formula; space group; case; experiment; method; remark; result
tetragonal ordered Ga0.5Al0.5P; P-4m2; -; -; DFT (PBEsol); -; "lowest optical phonon at the zone centre (negative if imaginary) 116.5 cm⁻¹; mean lattice thermal conductivity at 300 K 46.50 W/(m K); lattice thermal conductivity across the c axis at 300 K 49.78 W/(m K); lattice thermal conductivity along the c axis at 300 K 39.95 W/(m K); mean lattice thermal conductivity at 300 K with a single isotope of each element 47.58 W/(m K)"
tetragonal intermetallic HfTiPd; P4/nmm; -; -; optB88-vdW; -; calculated band gap 0.0 eV
tetragonal Y2ZrP3 (yttrium zirconium phosphide); I4/mmm; -; -; WC; doubtful: it includes the strain energy of another functional's geometry; energy of formation -1.6 eV/atom
tetragonal Ca2SbBr; P4/mmm; -; -; DFT (PBEsol); -; energy of formation -1.4 eV/atom
ZrNi2Si2; I4/mmm; -2.25% biaxial strain in the (110) plane; -; HSE12s; without LO-TO splitting; top optical phonon 512 cm-1
rhombohedral intermetallic Fe5W3; R32; -; -; r2SCAN meta-GGA; -; "density of states within about 0.2 eV of the Fermi level 0.527 states/eV per atom; spin polarisation near the Fermi level 25.26 %; largest spin moment on one atom 2.404 μB"
rhombohedral LaCoH6 (lanthanum cobalt hydride); R-3m; -1% (0001) biaxial strain; -; DFT (PBEsol); -; "lowest optical phonon at the zone centre (negative if imaginary) 108.8 cm⁻¹; mean electronic relative permittivity 8.547; long-wavelength refractive index (mean over directions) 2.924; birefringence (extraordinary less ordinary index) 0.049"
orthorhombic ordered K0.75Rb0.25Br; Cmmm; using the K3RbCl4 cell parameters; -; DFT (PBEsol); -; "lowest optical phonon at the zone centre (negative if imaginary) 28.17 cm⁻¹; mean electronic relative permittivity 2.804; long-wavelength refractive index (mean over directions) 1.675"
HfTiMnAu; P4mm; -; -; vdW-DF-cx; -; volume 16 Å³/atom
trigonal Cd2MgSeTe2; P3m1; -; -; revTPSS; -; mean electron mass 0.10 m_e
tetragonal RbLi2F3 (rubidium lithium fluoride); I4/mmm; -; -; r2SCAN meta-GGA; -; mean electron mass 0.57 m_e
cubic Rb2LiRhF6 (rubidium lithium rhodium fluoride); Fm-3m; -; -; HSE06 hybrid DFT; -; lowest optical phonon at the zone centre (negative if imaginary) 98.29 cm⁻¹
beta-dimagnesium silicide; -; -2% (111) biaxial strain; unstrained Mg2Si (cubic, Fm-3m): band gap = 0.77 eV; r²SCAN0; -; calculated band gap 1.2 eV
Li2PbS3; Imm2; -; -; DFT (PBEsol); -; volume 22 Å³/atom
tetragonal CaYRu2Si2 (calcium yttrium ruthenium silicide); P4mm; -; -; DFT (PBEsol); -; energy of formation -0.7 eV/atom
cubic intermetallic SrPdAg4; F-43m; -; -; r2SCAN meta-GGA; -; volume 20 Å³/atom
tetragonal In2AlNAs2; I-4m2; +0.5% (001) biaxial strain; -; MS1; -; "energy relative to the unstrained cell 0.316 meV/atom; mean in-plane stress, positive in tension 0.553 GPa"
MgHgSn2As4; I-4; -; -; r2SCAN meta-GGA; -; energy of formation -0.2 eV/atom
orthorhombic intermetallic MnCoRhSn; Pmmm; -; -; r2SCAN meta-GGA; doubtful: it relaxed to a cell whose proportions differ from the given one's by over 8%; lowest optical phonon at the zone centre (negative if imaginary) 106.8 cm⁻¹
trigonal RbNaPdC2 (rubidium sodium palladium carbide); P3m1; -; -; TASK; -; mean electron mass 0.39 m_e
tetrataenite (NiFe); -; -; volume = 11.49 Å³/atom (diffraction); HSE03; doubtful: it relaxed to a cell whose proportions differ from the given one's by over 8%; volume 12 Å³/atom
MgSiO3 post-perovskite; Cmcm; +1.12% shear strain between [010] and [100]; -; PET-OMat-S (machine-learned potential); -; "energy relative to the unstrained cell 0.182 meV/atom; shear stress 0.638 GPa"
orthorhombic Ca2ThS4 (calcium thorium sulfide); Cmmm; -; -; HSE06 hybrid DFT; -; calculated band gap 3.3 eV
cubic K3SeO4H; P-43m; -; -; r²SCAN+D4; -; hole mass (harmonic mean over directions) 1.859 m_e
tetragonal Ba2HFBr2; P-4m2; -; -; vdW-DF2; without LO-TO splitting; top optical phonon 789 cm-1
ZrTaSn2S8; C2/m; -; -; HSE12s+SOC; -; volume 24 Å³/atom
orthorhombic FrRbKNaOBr2; Imm2; -; -; DFT (PBEsol); -; energy of formation -1.5 eV/atom
HfRuNiSi2; I-4m2; -; -; PET-OMat-S (machine-learned potential); -; energy of formation -0.7 eV/atom
Nd2Ni2GeSi; P-6m2; -; -; HISS; -; calculated band gap 0.0 eV
monoclinic LuScN2 (lutetium scandium nitride); C2/m; -; -; DFT (PBEsol); -; calculated band gap 0.0 eV
TaAg2Cu3; P4mm; -; -; HSE06 hybrid DFT; -; volume 15 Å³/atom
triclinic ordered Hg0.5Cd0.5Se0.5Te0.25S0.25; P1; -; -; r²SCAN+D3(BJ); -; volume 29 Å³/atom